Computed values

HgSSeZn (space group Cc, monoclinic)
functional: DFT-PBEsol
V/N: 23.7 Å3/atom

yttrium copper tungsten oxide YCuW2O8 (space group P-1, triclinic)
functional: DFT-PBEsol
V/N: 12.7 Å3/atom
lab value: YCuW2O8 (P1): volume = 12.59 Å³/atom (diffraction)

ordered Si0.5Ge0.5S2 (space group I41/a, tetragonal)
functional: MACE-MPA-0+D3(BJ) (machine-learned potential)
V/N: 21.3 Å3/atom

calcium chromium molybdenum oxide CaCrMoO6 (space group Cm, monoclinic)
functional: PET-OMat-S (machine-learned potential)
V/N: 15.6 Å3/atom